First-principles data

When brannerite-type zinc metavanadate [C2/m, no. 12] (uniaxial strain ε = +1% along [001]) is calculated with PBEsol (remark: doubtful), the electron effective mass is 1.76 electron masses.

In experiments on GaP (F-43m) at ambient pressure, the density is 4.1297 g/cm³ (single crystal, 300 K). In experiments on GaP (P63mc), a = 3.839, c = 6.34 Å (nanostructure, powder X-ray diffraction). We ran HSE06 on 2H-gallium monophosphide (pressure: 4 GPa) and found that its lattice constant a is 3.794 Å, its lattice constant c is 6.257 Å, its density is 4.287 g/cm³, its mean distance to the nearest neighbour is 2.329 Å, its shortest distance from P to its first shell of neighbours is 2.329 Å and its longest distance from P to its first shell of neighbours is 2.339 Å.

We ran PET-OMat-S (machine-learned potential) on Ti3NbMn4 [C2/m] and found that its transverse speed of sound in a polycrystal is 3.036 km/s and its elastic Debye temperature is 425.1 K.

We ran r²SCAN on tetragonal Sc₂FeGaC [P4/mmm, no. 123] and found that its volume is 14.9 Å³ per atom.

When monoclinic Ta₂Mo₅ [C2/m, no. 12] is calculated with PET-OMAD-S (machine-learned potential), the shear modulus (Hill average) is 84.27 GPa, the Young's modulus (Hill average) is 226.2 GPa, the Poisson's ratio (Hill average) is 0.342, the longitudinal speed of sound in a polycrystal is 5.287 km/s, the transverse speed of sound in a polycrystal is 2.591 km/s and the elastic Debye temperature is 344.5 K.

When SmYCo [Immm] (-0.5% biaxial strain in the (100) plane) is calculated with MACE-MPA-0 (machine-learned potential), the energy relative to the unstrained cell is 0.283 meV/atom and the mean in-plane stress, positive in tension is -0.369 GPa.

We ran HSE06 on La2Pt2O7 [Fd-3m] and found that its formation energy is -1.98 eV per atom.

When tetragonal Sc₄NbGa₃ [I4/mmm, no. 139] is calculated with PBEsol, the reflectance at 589 nm is 54.43 %, the refractive index at 589 nm is 3.357, the extinction coefficient at 589 nm is 3.238, the refractive index at 193 nm is 1.123 and the extinction coefficient at 193 nm is 2.278.

We ran PET-MAD-S 1.6 (machine-learned potential) on chalcopyrite zinc silicon diarsenide (uniaxial strain ε = +1.2% along [001]) and found that its energy relative to the unstrained cell is 0.714 meV/atom and its uniaxial stress, positive in tension is 0.912 GPa.

We ran HSE06 on monoclinic CdBH₅ [C2/c, no. 15] (-1.5% biaxial strain in (001), no Poisson relaxation) and found that its electron effective mass is 0.60 electron masses.

When tetragonal ordered Ba₃Mg₀.₅Hg₀.₅ [I4/mmm, no. 139] is calculated with HSE06, the lowest optical phonon at the zone centre (negative if imaginary) is 26.90 cm⁻¹.

We ran HSE06 on tetragonal LiMgAsO₄ [I4̄, no. 82] and found that its volume is 13.2 Å³ per atom.

We ran r²SCAN on Ba6ScPbO2 [I4/mmm] and found that its volume is 33.7 Å³ per atom.

When trigonal InBPSb [P3m1, no. 156] (uniaxial strain ε = -3.6% along [11̄00]) is calculated with PBEsol, the volume is 21.0 Å³ per atom.

We ran r²SCAN on Mg3NbIr4 [I41/amd] and found that its density of states within about 0.4 eV of the Fermi level is 0.280 states/eV per atom and its energy relative to the P4/mmm order is 8.226 meV/atom.

We ran r²SCAN on MnAu6Ag2 [C2/m] (-1.2% biaxial strain in the (100) plane) and found that its volume is 17.1 Å³ per atom.

When trigonal GeBr₂ (germanium(II) bromide) [P3̄m1, no. 164] is calculated with BEEF-vdW, the bulk modulus is 14 GPa.

When TaWZrS6 [Cm] is calculated with r²SCAN+D3(BJ), the volume is 19.8 Å³ per atom.

When monoclinic MnGeBr₄ [C2/m, no. 12] (fixed MnGeCl₄ cell) is calculated with r²SCANh, the calculated band gap is 3.00 eV.

We ran PBEsol on tetragonal Ba₂ZnF₆ [I4/mmm, no. 139] (biaxially strained by -3% in the (110) plane) and found that its calculated band gap is 4.80 eV.

When Li2SOH2 [P1] (P1 order with 58% unlike pairs) is calculated with HSE06, the volume is 11.4 Å³ per atom.

We ran r²SCAN+D3(BJ) on orthorhombic HRhS₂ [Pmn2₁, no. 31] (biaxially strained by -0.8% in the (010) plane) and found that its energy relative to the unstrained cell is 1.217 meV/atom and its mean in-plane stress, positive in tension is -1.524 GPa.

We ran LDA+U on trigonal MnPdPtO₆ [P3̄1c, no. 163] (in the ferromagnetic phase) and found that its calculated band gap is 0.89 eV.

We ran r²SCAN+SOC on orthorhombic MgScInAl [Pmmm, no. 47] and found that its density of states within about 0.2 eV of the Fermi level is 0.306 states/eV per atom and its mean Fermi velocity is 7.597 10⁵ m/s.

When orthorhombic Ru₂Ir₃Co [Amm2, no. 38] is calculated with SevenNet-0 (machine-learned potential), the bulk modulus is 303 GPa.

We ran r²SCAN on trigonal Hg₃Zn₃SSe₅ [P3m1, no. 156] (biaxially strained by +2.4% in the (0001) plane) and found that its energy relative to the unstrained cell is 8.346 meV/atom and its mean in-plane stress, positive in tension is 2.165 GPa.

When rhombohedral Bi₄SeS₂ [R3̄m, no. 166] is calculated with r²SCAN+rVV10, the formation energy is -0.31 eV per atom.

When triclinic ordered Ti₅Se₀.₅S₃.₅ [P1, no. 1] (fixed Pt₁₀SeS₇ cell) is calculated with r²SCAN, the density of states within about 0.4 eV of the Fermi level is 0.855 states/eV per atom.

When trigonal SrMnF₆ [P312, no. 149] is calculated with PBEsol, the magnetic moment is 0.38 μB per atom.

When tetragonal Hf₂TaNbCr₈ [P4̄m2, no. 115] is calculated with AM05, the density of states within about 0.4 eV of the Fermi level is 0.763 states/eV per atom.

We ran vdW-DF2 on monoclinic CI₂OS [P2₁/c, no. 14] and found that its hole mass (harmonic mean over directions) is 1.486 m_e.

When La6AgAuO12 [C2/m] is calculated with r²SCAN, the volume is 15.5 Å³ per atom.